Relaxed structures from a DFT study of Be on Ga's site in GaSb (F-43m)

They can include metastable forms and reference structures, such as a clean host or a free molecule. Learned potentials proposed many of the starting structures, and made any amorphous part.

A periodic cell (BeGa26Sb27, charge -1), relaxed in r2SCAN+rVV10 with forces of up to 0.18 eV/Å left:
54
Lattice="9.157 0 -9.157 0 9.157 -9.157 9.157 9.157 0" pbc="T T T"
Ga 12.164 12.168 -18.287
Ga 15.288 15.292 -18.273
Sb 10.549 10.567 -16.922
Sb 16.867 16.886 -16.863
Sb 13.724 13.724 -16.8
Ga 12.165 9.208 -15.307
Ga 9.182 12.168 -15.306
Ga 15.252 12.216 -15.252
Ga 12.212 15.253 -15.26
Ga 18.277 15.293 -15.285
Ga 15.285 18.297 -15.286
Sb 10.685 7.638 -13.753
Sb 7.627 10.691 -13.742
Sb 13.735 10.667 -13.736
Sb 10.672 13.723 -13.748
Sb 16.799 13.728 -13.725
Sb 13.735 16.792 -13.735
Ga 12.208 6.123 -12.206
Ga 9.158 9.16 -12.219
Ga 15.305 9.206 -12.165
Ga 12.219 12.215 -12.218
Ga 18.288 12.171 -12.166
Ga 9.204 15.29 -12.181
Ga 15.259 15.255 -12.21
Ga 12.187 18.297 -12.182
Sb 10.689 4.573 -10.689
Sb 7.631 7.632 -10.682
Sb 13.755 7.636 -10.681
Sb 4.574 10.692 -10.684
Sb 10.686 10.687 -10.685
Sb 13.744 13.728 -10.671
Sb 7.637 13.758 -10.677
Sb 16.915 10.576 -10.553
Sb 10.611 16.885 -10.6
Ga 9.155 6.093 -9.157
Ga 6.096 9.159 -9.155
Ga 12.218 9.158 -9.157
Ga 9.158 12.218 -9.154
Ga 15.301 12.17 -9.182
Ga 12.187 15.294 -9.189
Be 9.152 18.246 -9.163
Sb 7.623 4.571 -7.625
Sb 4.564 7.637 -7.626
Sb 10.682 7.629 -7.632
Sb 7.63 10.686 -7.625
Sb 13.74 10.692 -7.627
Sb 10.681 13.757 -7.632
Ga 3.046 3.064 -6.106
Ga 6.11 6.123 -6.103
Ga 9.156 9.155 -6.093
Sb 4.58 4.591 -4.577
Sb 7.634 7.634 -4.554
Sb 10.685 10.689 -4.569
Ga 6.112 3.066 -3.045

A periodic cell (BeGa63Sb64, charge -1), relaxed in r2SCAN+rVV10:
128
Lattice="-12.2093 0 12.2093 0 12.2093 12.2093 -12.2093 12.2093 0" pbc="T T T"
Sb -4.578 4.578 4.578
Sb -7.633 7.633 4.576
Sb -10.683 10.684 4.562
Sb -13.737 13.736 4.564
Ga -6.103 6.108 6.106
Ga -9.166 9.164 6.1
Ga -12.209 12.211 6.092
Ga -15.257 15.256 6.102
Sb -7.63 4.578 7.631
Sb -10.687 7.629 7.629
Sb -4.574 7.634 7.634
Sb -13.734 10.686 7.626
Sb -7.631 10.685 7.629
Sb -16.789 13.73 7.628
Sb -10.684 13.734 7.629
Sb -13.733 16.789 7.628
Ga -9.162 6.103 9.161
Ga -12.213 9.157 9.157
Ga -6.102 9.163 9.164
Ga -15.262 12.207 9.157
Ga -9.157 12.212 9.157
Ga -18.316 15.257 9.161
Ga -12.208 15.263 9.156
Ga -15.254 18.319 9.165
Sb -10.68 4.565 10.682
Sb -13.733 7.626 10.686
Sb -7.63 7.628 10.688
Sb -16.792 10.686 10.684
Sb -10.683 10.683 10.684
Sb -4.564 10.681 10.683
Sb -19.852 13.737 10.681
Sb -13.735 13.735 10.683
Sb -7.628 13.734 10.685
Sb -16.789 16.789 10.685
Sb -10.685 16.79 10.685
Sb -13.736 19.858 10.683
Ga -12.209 6.091 12.21
Ga -15.262 9.157 12.206
Ga -9.157 9.157 12.213
Ga -18.326 12.211 12.211
Ga -12.209 12.21 12.21
Ga -6.092 12.21 12.209
Ga -21.407 15.22 12.239
Ga -15.262 15.263 12.211
Ga -9.156 15.263 12.208
Ga -18.314 18.312 12.22
Ga -12.21 18.327 12.209
Ga -15.229 21.401 12.245
Be -12.212 24.402 12.209
Sb -22.993 13.63 13.634
Sb -13.638 22.983 13.642
Sb -13.736 4.564 13.738
Sb -16.788 7.628 13.731
Sb -10.685 7.626 13.734
Sb -19.854 10.683 13.736
Sb -13.734 10.683 13.735
Sb -7.626 10.685 13.734
Sb -16.79 13.735 13.734
Sb -10.683 13.735 13.735
Sb -4.566 13.736 13.739
Sb -19.852 16.772 13.728
Sb -13.733 16.79 13.733
Sb -7.629 16.789 13.733
Sb -16.778 19.848 13.737
Sb -10.683 19.856 13.734
Ga -21.404 12.242 15.223
Ga -24.388 15.219 15.221
Ga -12.243 21.398 15.231
Ga -15.227 24.384 15.226
Ga -15.257 6.103 15.257
Ga -18.317 9.162 15.255
Ga -12.206 9.157 15.263
Ga -15.262 12.212 15.262
Ga -9.157 12.207 15.262
Ga -18.32 15.261 15.263
Ga -12.211 15.263 15.263
Ga -6.103 15.257 15.258
Ga -21.368 18.305 15.26
Ga -15.265 18.312 15.265
Ga -9.164 18.32 15.255
Ga -18.313 21.363 15.265
Sb -13.731 7.628 16.789
Sb -16.789 10.685 16.788
Sb -10.684 10.686 16.792
Sb -19.85 13.727 16.777
Sb -13.733 13.734 16.79
Sb -7.629 13.731 16.79
Sb -22.899 16.773 16.775
Sb -16.789 16.783 16.789
Sb -10.684 16.789 16.789
Sb -19.843 19.834 16.785
Sb -13.737 19.846 16.78
Sb -16.778 22.893 16.778
Ga -15.254 9.164 18.318
Ga -18.313 12.216 18.315
Ga -12.21 12.21 18.328
Ga -21.366 15.261 18.308
Ga -15.263 15.261 18.319
Ga -9.161 15.257 18.317
Ga -24.408 18.312 18.314
Ga -18.314 18.313 18.314
Ga -12.219 18.311 18.315
Ga -21.363 21.364 18.315
Ga -15.265 21.364 18.313
Ga -18.314 24.408 18.314
Sb -19.839 16.783 19.838
Sb -22.89 19.848 19.849
Sb -16.786 19.835 19.842
Sb -19.849 22.893 19.85
Sb -13.735 10.681 19.856
Sb -16.776 13.729 19.852
Sb -10.679 13.735 19.853
Sb -13.729 16.772 19.853
Ga -15.224 12.241 21.405
Ga -12.237 15.221 21.406
Ga -18.31 15.261 21.366
Ga -21.363 18.313 21.364
Ga -15.261 18.306 21.368
Ga -24.382 21.4 21.401
Ga -18.315 21.364 21.364
Ga -21.4 24.386 21.402
Sb -16.775 16.772 22.899
Sb -19.848 19.847 22.892
Sb -13.634 13.634 22.99
Sb -22.987 22.986 22.989
Ga -15.221 15.219 24.39
Ga -18.313 18.312 24.409
Ga -21.398 21.4 24.384

A periodic cell (BeGa26Sb27, charge -1), relaxed in HSE06 with forces of up to 0.12 eV/Å left:
54
Lattice="9.157 0 -9.157 0 9.157 -9.157 9.157 9.157 0" pbc="T T T"
Ga 12.164 12.168 -18.287
Ga 15.288 15.292 -18.273
Sb 10.549 10.567 -16.922
Sb 16.867 16.886 -16.863
Sb 13.724 13.724 -16.8
Ga 12.165 9.208 -15.307
Ga 9.182 12.168 -15.306
Ga 15.252 12.216 -15.252
Ga 12.212 15.253 -15.26
Ga 18.277 15.293 -15.285
Ga 15.285 18.297 -15.286
Sb 10.685 7.638 -13.753
Sb 7.627 10.691 -13.742
Sb 13.735 10.667 -13.736
Sb 10.672 13.723 -13.748
Sb 16.799 13.728 -13.725
Sb 13.735 16.792 -13.735
Ga 12.208 6.123 -12.206
Ga 9.158 9.16 -12.219
Ga 15.305 9.206 -12.165
Ga 12.219 12.215 -12.218
Ga 18.288 12.171 -12.166
Ga 9.204 15.29 -12.181
Ga 15.259 15.255 -12.21
Ga 12.187 18.297 -12.182
Sb 10.689 4.573 -10.689
Sb 7.631 7.632 -10.682
Sb 13.755 7.636 -10.681
Sb 4.574 10.692 -10.684
Sb 10.686 10.687 -10.685
Sb 13.744 13.728 -10.671
Sb 7.637 13.758 -10.677
Sb 16.915 10.576 -10.553
Sb 10.611 16.885 -10.6
Ga 9.155 6.093 -9.157
Ga 6.096 9.159 -9.155
Ga 12.218 9.158 -9.157
Ga 9.158 12.218 -9.154
Ga 15.301 12.17 -9.182
Ga 12.187 15.294 -9.189
Be 9.152 18.246 -9.163
Sb 7.623 4.571 -7.625
Sb 4.564 7.637 -7.626
Sb 10.682 7.629 -7.632
Sb 7.63 10.686 -7.625
Sb 13.74 10.692 -7.627
Sb 10.681 13.757 -7.632
Ga 3.046 3.064 -6.106
Ga 6.11 6.123 -6.103
Ga 9.156 9.155 -6.093
Sb 4.58 4.591 -4.577
Sb 7.634 7.634 -4.554
Sb 10.685 10.689 -4.569
Ga 6.112 3.066 -3.045

A periodic cell (BeGa26Sb27, net moment 1 μB), relaxed in HSE06:
54
Lattice="9.157 0 -9.157 0 9.157 -9.157 9.157 9.157 0" pbc="T T T"
Ga 12.162 12.172 -18.287
Ga 15.285 15.297 -18.273
Sb 10.548 10.556 -16.923
Sb 16.866 16.876 -16.863
Sb 13.722 13.717 -16.801
Ga 12.164 9.215 -15.307
Ga 9.185 12.173 -15.308
Ga 15.252 12.223 -15.252
Ga 12.212 15.26 -15.259
Ga 18.277 15.297 -15.284
Ga 15.285 18.304 -15.285
Sb 10.684 7.631 -13.753
Sb 7.628 10.685 -13.743
Sb 13.734 10.66 -13.737
Sb 10.67 13.717 -13.748
Sb 16.799 13.721 -13.724
Sb 13.736 16.787 -13.735
Ga 12.207 6.133 -12.205
Ga 9.157 9.166 -12.218
Ga 15.304 9.217 -12.165
Ga 12.218 12.222 -12.219
Ga 18.286 12.177 -12.164
Ga 9.201 15.297 -12.183
Ga 15.259 15.262 -12.21
Ga 12.187 18.304 -12.183
Sb 10.688 4.565 -10.687
Sb 7.632 7.625 -10.682
Sb 13.755 7.631 -10.681
Sb 4.574 10.685 -10.685
Sb 10.686 10.681 -10.685
Sb 13.746 13.72 -10.671
Sb 7.636 13.751 -10.677
Sb 16.915 10.567 -10.552
Sb 10.611 16.875 -10.6
Ga 9.157 6.101 -9.156
Ga 6.097 9.166 -9.155
Ga 12.218 9.166 -9.157
Ga 9.158 12.223 -9.155
Ga 15.304 12.177 -9.182
Ga 12.188 15.297 -9.191
Be 9.149 18.246 -9.164
Sb 7.626 4.564 -7.624
Sb 4.563 7.631 -7.628
Sb 10.684 7.624 -7.63
Sb 7.629 10.681 -7.626
Sb 13.742 10.685 -7.627
Sb 10.682 13.749 -7.631
Ga 3.049 3.072 -6.105
Ga 6.111 6.133 -6.104
Ga 9.157 9.165 -6.094
Sb 4.58 4.587 -4.577
Sb 7.634 7.631 -4.555
Sb 10.685 10.684 -4.568
Ga 6.111 3.074 -3.046

A periodic cell (BeGa26Sb27, charge -1), relaxed in DD-RSH-CAM:
54
Lattice="9.157 0 -9.157 0 9.157 -9.157 9.157 9.157 0" pbc="T T T"
Ga 12.164 12.168 -18.287
Ga 15.288 15.292 -18.273
Sb 10.549 10.567 -16.922
Sb 16.867 16.886 -16.863
Sb 13.724 13.724 -16.8
Ga 12.165 9.208 -15.307
Ga 9.182 12.168 -15.306
Ga 15.252 12.216 -15.252
Ga 12.212 15.253 -15.26
Ga 18.277 15.293 -15.285
Ga 15.285 18.297 -15.286
Sb 10.685 7.638 -13.753
Sb 7.627 10.691 -13.742
Sb 13.735 10.667 -13.736
Sb 10.672 13.723 -13.748
Sb 16.799 13.728 -13.725
Sb 13.735 16.792 -13.735
Ga 12.208 6.123 -12.206
Ga 9.158 9.16 -12.219
Ga 15.305 9.206 -12.165
Ga 12.219 12.215 -12.218
Ga 18.288 12.171 -12.166
Ga 9.204 15.29 -12.181
Ga 15.259 15.255 -12.21
Ga 12.187 18.297 -12.182
Sb 10.689 4.573 -10.689
Sb 7.631 7.632 -10.682
Sb 13.755 7.636 -10.681
Sb 4.574 10.692 -10.684
Sb 10.686 10.687 -10.685
Sb 13.744 13.728 -10.671
Sb 7.637 13.758 -10.677
Sb 16.915 10.576 -10.553
Sb 10.611 16.885 -10.6
Ga 9.155 6.093 -9.157
Ga 6.096 9.159 -9.155
Ga 12.218 9.158 -9.157
Ga 9.158 12.218 -9.154
Ga 15.301 12.17 -9.182
Ga 12.187 15.294 -9.189
Be 9.152 18.246 -9.163
Sb 7.623 4.571 -7.625
Sb 4.564 7.637 -7.626
Sb 10.682 7.629 -7.632
Sb 7.63 10.686 -7.625
Sb 13.74 10.692 -7.627
Sb 10.681 13.757 -7.632
Ga 3.046 3.064 -6.106
Ga 6.11 6.123 -6.103
Ga 9.156 9.155 -6.093
Sb 4.58 4.591 -4.577
Sb 7.634 7.634 -4.554
Sb 10.685 10.689 -4.569
Ga 6.112 3.066 -3.045

A periodic cell (BeGa26Sb27, net moment 1 μB), relaxed in DD-RSH-CAM:
54
Lattice="9.157 0 -9.157 0 9.157 -9.157 9.157 9.157 0" pbc="T T T"
Ga 12.162 12.172 -18.287
Ga 15.285 15.297 -18.273
Sb 10.548 10.556 -16.923
Sb 16.866 16.876 -16.863
Sb 13.722 13.717 -16.801
Ga 12.164 9.215 -15.307
Ga 9.185 12.173 -15.308
Ga 15.252 12.223 -15.252
Ga 12.212 15.26 -15.259
Ga 18.277 15.297 -15.284
Ga 15.285 18.304 -15.285
Sb 10.684 7.631 -13.753
Sb 7.628 10.685 -13.743
Sb 13.734 10.66 -13.737
Sb 10.67 13.717 -13.748
Sb 16.799 13.721 -13.724
Sb 13.736 16.787 -13.735
Ga 12.207 6.133 -12.205
Ga 9.157 9.166 -12.218
Ga 15.304 9.217 -12.165
Ga 12.218 12.222 -12.219
Ga 18.286 12.177 -12.164
Ga 9.201 15.297 -12.183
Ga 15.259 15.262 -12.21
Ga 12.187 18.304 -12.183
Sb 10.688 4.565 -10.687
Sb 7.632 7.625 -10.682
Sb 13.755 7.631 -10.681
Sb 4.574 10.685 -10.685
Sb 10.686 10.681 -10.685
Sb 13.746 13.72 -10.671
Sb 7.636 13.751 -10.677
Sb 16.915 10.567 -10.552
Sb 10.611 16.875 -10.6
Ga 9.157 6.101 -9.156
Ga 6.097 9.166 -9.155
Ga 12.218 9.166 -9.157
Ga 9.158 12.223 -9.155
Ga 15.304 12.177 -9.182
Ga 12.188 15.297 -9.191
Be 9.149 18.246 -9.164
Sb 7.626 4.564 -7.624
Sb 4.563 7.631 -7.628
Sb 10.684 7.624 -7.63
Sb 7.629 10.681 -7.626
Sb 13.742 10.685 -7.627
Sb 10.682 13.749 -7.631
Ga 3.049 3.072 -6.105
Ga 6.111 6.133 -6.104
Ga 9.157 9.165 -6.094
Sb 4.58 4.587 -4.577
Sb 7.634 7.631 -4.555
Sb 10.685 10.684 -4.568
Ga 6.111 3.074 -3.046
